Simulation summary

KLiZnTe2 [P3m1] by PBEsol => V/N 28.6 Å³ per atom
LiAg2Al [Fm-3m] by r2SCAN+SOC => V/N 15.5 Å³ per atom [expt.: volume = 15.74 Å³/atom (diffraction)]
BaSrBi2O2Se3 [Cm] by HSE06 => V/N 25.9 Å³ per atom
YTiB4 [Immm] by SevenNet-0 (machine-learned potential) => V/N 10.2 Å³ per atom